{"compound": "Ba2PtBi2", "space_group": "Imm2", "method": "r²SCAN", "calculated density [g/cm³]": 8.21, "formation energy with respect to competing phases [meV atom⁻¹]": 58, "cohesive energy per atom [eV atom⁻¹]": 3.78, "electronic DOS g(EF) [per eV per atom]": 0.35}
{"compound": "Na3AsSe4", "space_group": "I-43m", "method": "HSE06 with spin-orbit coupling", "calculated band gap [eV]": 1.38}
{"compound": "tetragonal K2MnAsCl", "space_group": "P4/nmm", "method": "r2SCAN+rVV10", "calculated density [g/cm³]": 2.97, "formation energy with respect to competing phases [meV atom⁻¹]": 18, "cohesive energy per atom [eV atom⁻¹]": 3.24}
{"compound": "hexagonal SrMgPd", "space_group": "P-62m", "method": "r²SCAN", "atomic volume [Å³/atom]": 24.9}
{"compound": "NaMo2P4H", "space_group": "P21/m", "method": "r2SCAN+rVV10", "atomic volume [Å³/atom]": 15.4}
{"compound": "monoclinic Bi2Be2O5", "space_group": "C2/c", "method": "DD-RSH-CAM with spin-orbit coupling", "offset of the lowest direct gap above the band gap calculated with DD-RSH-CAM [eV]": 0.34}
{"compound": "orthorhombic K2AgNbS4", "space_group": "Fddd", "method": "r2SCAN+rVV10", "remark": "without LO-TO splitting", "highest optical phonon frequency at Γ [cm⁻¹]": 449}
{"compound": "tetragonal Hg2GeSe4", "space_group": "I-4", "method": "DD-r2SCANH with spin-orbit coupling", "calculated band gap [eV]": 1.19, "measured": "band gap = 1.17 eV (powder, UV-vis diffuse reflectance)"}
{"compound": "orthorhombic TiTa2B4", "space_group": "Immm", "method": "PBEsol", "electrical resistivity due to phonon scattering at 300 K along the least resistive direction [μΩ-cm]": 7.54, "ratio of the largest to the smallest principal resistivity": 1.31, "phonon contribution to the electrical resistivity at 77 K (Ziman formula) [μΩ-cm]": 0.65, "relative temperature coefficient of the electron-phonon resistivity, d(ln ρ)/dT, at 300 K [% per K]": 0.48, "Drude transport lifetime τtr at T = 300 K [fs]": 27.8, "ħω_p (PBEsol) [eV]": 4.48}
{"compound": "hexagonal LuZn3N3", "space_group": "P63/mmc", "method": "HSE06", "calculated smallest valence-to-conduction band separation at the same k-point [eV]": 1.66, "calculated density [g/cm³]": 8.11, "formation energy with respect to competing phases [meV atom⁻¹]": 13}
{"compound": "KGaSnO4", "space_group": "Pna21", "method": "r²SCAN", "atomic volume [Å³/atom]": 16.7}
{"compound": "rhombohedral CdZnTi2O6", "space_group": "R3", "method": "HSE06", "calculated smallest valence-to-conduction band separation at the same k-point [eV]": 4.49}
{"compound": "sulvanite-type Cu3TaS4", "space_group": "P-43m", "method": "r²SCAN", "lightest principal electron mass [m_0]": 1.264, "maximum directional electron effective mass [m_0]": 1.264, "electron density-of-states effective mass [m_0]": 2.948, "interband spacing to the next-higher band at the electron band edge [eV]": 0.67, "hole effective mass in the lightest direction [m_0]": 0.988, "largest principal effective mass of holes [m_0]": 0.988}
{"compound": "wollastonite (CaSiO3)", "space_group": "P-1", "method": "r²SCAN", "ion-clamped dielectric constant": 2.71, "minimum optical vibrational frequency [cm⁻¹]": 81, "ω_max(Γ) with LO–TO splitting [cm⁻¹]": 1135, "Pekar factor 1/ε∞ − 1/ε_0": 0.227}
{"compound": "cubic NbRu3C", "space_group": "Pm-3m", "method": "r²SCAN", "atomic volume [Å³/atom]": 13.1}
{"compound": "KAlF4", "space_group": "Cmcm", "method": "r²SCAN", "calculated density [g/cm³]": 2.88, "formation energy with respect to competing phases [meV atom⁻¹]": -9, "cohesive energy per atom [eV atom⁻¹]": 4.98}
{"compound": "RhI2Cl", "space_group": "Cmc21", "method": "r2SCAN+rVV10", "calculated density [g/cm³]": 5.49, "formation energy with respect to competing phases [meV atom⁻¹]": 15, "cohesive energy per atom [eV atom⁻¹]": 3.05}
{"compound": "(NO)(PF6)", "space_group": "R3", "method": "rev-vdW-DF2", "magnetization M [Bohr magnetons per atom]": 0.00}
{"compound": "orthorhombic Zr6OsPb2", "space_group": "Cmcm", "method": "r²SCAN", "formation energy from the elements [eV atom⁻¹]": -0.29}
{"compound": "cubic Ni2AlGe", "space_group": "Fm-3m", "method": "r²SCAN", "width of the spectral range with hyperbolic behavior [eV]": 0.00, "C* value in CIELAB colour space": 5, "CIELAB L*": 80, "a* value": -4, "CIELAB yellow-blue coordinate b*": 4, "lowest principal plasma energy [eV]": 6.44}
{"compound": "SrHfS3", "space_group": "Pnma", "method": "r2SCAN+rVV10", "atomic volume [Å³/atom]": 22.4}
{"compound": "cubic NdZn", "space_group": "Pm-3m", "method": "PBEsol, fully quasi-harmonic", "mean linear thermal expansion coefficient at 300 K (full QHA, PBEsol) [ppm/K]": 14.2}
{"compound": "MgTe2O5", "space_group": "Pbcn", "method": "r2SCAN with independent particles and HSE06's gap, at 589 nm", "refractive-index anisotropy Δn at 589 nm (when below the direct energy gap)": 0.092, "refractive index n at 589 nm (below the direct band gap)": 2.12}
{"compound": "KMnBi", "space_group": "P4/nmm", "method": "r2SCAN+rVV10", "maximum local moment m_max [μ_B]": 4.34, "magnetisation μ0M [T]": 0.00, "min(E_non-FM) − EFM [meV per magnetic atom]": -247, "measured": "ordered moment = 4.5 μB (for Mn, give or take 0.1, at 8.5 K, by neutron diffraction, on a powder)"}
{"compound": "monoclinic Bi2Ti4O11", "space_group": "C2/c", "method": "HSE06", "calculated band gap [eV]": 3.60, "measured": "optical gap = 3.24 eV (monoclinic, powder, UV-Vis diffuse reflectance)"}
{"compound": "tetragonal RbRhAs", "space_group": "P4/nmm", "method": "r2SCAN+rVV10", "minimum directional plasma frequency [eV]": 1.08, "ħω_p (largest principal component) [eV]": 3.45, "root-mean-square band velocity at EF [10⁵ m/s]": 4.12, "ρλ figure of merit [10⁻¹⁶ Ω m²]": 25.6, "best-axis resistivity scaling figure of merit ρ0 × λ [10⁻¹⁶ Ω m²]": 18.0, "resistivity–mean free path product along the least favorable axis [10⁻¹⁶ Ω m²]": 163.8}
{"compound": "Sc2Zr4Ru3Pd3", "space_group": "P-3m1", "method": "r²SCAN", "lowest principal plasma energy [eV]": 4.14, "⟨ε2^inter⟩ (λ = 800–2500 nm)": 32.1}
{"compound": "Rb2Au2Cd", "space_group": "P4/mbm", "method": "r²SCAN", "magnetization M [Bohr magnetons per atom]": 0.00}
{"compound": "orthorhombic ReAlB", "space_group": "Cmcm", "method": "r2SCAN+rVV10", "current spin polarization P (majority minus minority) [%]": 0.0, "root-mean-square band velocity at EF [10⁵ m/s]": 6.30, "minimum directional plasma frequency [eV]": 2.73, "ρλ figure of merit [10⁻¹⁶ Ω m²]": 16.2, "best-axis resistivity scaling figure of merit ρ0 × λ [10⁻¹⁶ Ω m²]": 10.4, "resistivity–mean free path product along the least favorable axis [10⁻¹⁶ Ω m²]": 40.5}
{"compound": "β-BaP2O6", "method": "r²SCAN", "formation energy from the elements [eV atom⁻¹]": -2.74}
{"compound": "rhombohedral Ga2Se3", "space_group": "R3m", "method": "r2SCAN+rVV10, averaged at 300 K", "avg. mh* [m_0]": 0.62}
{"compound": "tetragonal Sr4H4I3Br", "space_group": "P4mm", "method": "r2SCAN+rVV10", "calculated density [g/cm³]": 4.56, "formation energy with respect to competing phases [meV atom⁻¹]": 4, "cohesive energy per atom [eV atom⁻¹]": 3.36}